DFT results

crystal, space group, case, functional, remark, result, measured
double perovskite Cs2NaYCl6, -, -, GLLB-SC, doubtful, hole effective mass m_h* harmonically averaged over directions 2.433 mₑ, -
rhombohedral Cr1 W4, No. 166, (11-20) plane strained biaxially by -3%, r2SCAN meta-GGA, -, "near-Fermi-level density of states (DOS, window half-width ≈ 0.2 eV) 0.476 states/eV per atom; energy difference ΔE with respect to the unstrained lattice 50.19 meV/atom; average in-plane stress (tensile positive) -18.72 GPa", -
rhombohedral Cu1 Ti1, No. 166, -, r2SCAN meta-GGA, -, "near-Fermi-level density of states (DOS, window half-width ≈ 0.2 eV) 1.057 states/eV per atom; mean Fermi velocity ⟨v_F⟩ 3.635 10⁵ m/s", -
orthorhombic Al1 As6 In4 Sb1, No. 21, -, PET-OMAD-S (machine-learned potential), -, cell volume per atom 28.1 Å³/atom, -
tetragonal Re1 Ta1, No. 129, -, DFT (PBE), -, cell volume per atom 16.5 Å³/atom, -
monoclinic C2 Hg1 Se2, No. 7, -, revTPSS, doubtful: it includes the strain energy of another functional's geometry, formation energy from the elements 0.55 eV/atom, -
monoclinic Hf3 Se8 Zr1, No. 12, (100) plane strained biaxially by -1%, PET-OMat-S+D3(BJ) (machine-learned potential), -, cell volume per atom 23.9 Å³/atom, -
rhombohedral Cr1 O6 V3, No. 160, same cell size and shape as TiV3O6, DFT (PBE), doubtful, mean distance to the closest neighbouring atom 1.767 Å; average of the 3 shortest interatomic distances from the Cr site 1.826 Å, -
orthorhombic Se4 W1 Zr1, No. 31, -, PET-OMat-S (machine-learned potential), doubtful: it includes the strain energy of another functional's geometry, formation energy from the elements -0.75 eV/atom, -
NaInO2, R-3m, -, SevenNet-0 (machine-learned potential), -, cell volume per atom 12.9 Å³/atom, -
Pd, Fm-3m, -, DFT-LDA, -, cell volume per atom 14.2 Å³/atom, volume = 14.71 Å³/atom (diffraction)
cubic Cu3 Ir1, No. 225, same cell size and shape as CoCu3, PET-OMat-S (machine-learned potential), -, softest optical mode frequency at q = 0 (negative if unstable) 179.7 1/cm, -
ε-FeSi, No. 198, (111) plane strained biaxially by +2%, TPSS, -, cell volume per atom 11.0 Å³/atom, -
AuAg2In3, Amm2, +2% uniaxial strain along [100], DFT-LDA, -, unit cell dimension a 4.494 Å; b-axis length 3.246 Å; c lattice constant 15.93 Å; crystal density 10.82 g cm⁻³; mean distance to the closest neighbouring atom 2.870 Å; minimum distance from Au to its nearest neighbors 2.858 Å, -
orthorhombic C7 Eu1 Re1 Y2, No. 63, -, PBE+U, -, formation energy from the elements 0.47 eV/atom, -
hexagonal O2 Si1, No. 180, -0.5% uniaxial strain parallel to [0001], CHGNet 0.3.0 (machine-learned potential), -, softest optical mode frequency at q = 0 (negative if unstable) -29.16 1/cm, -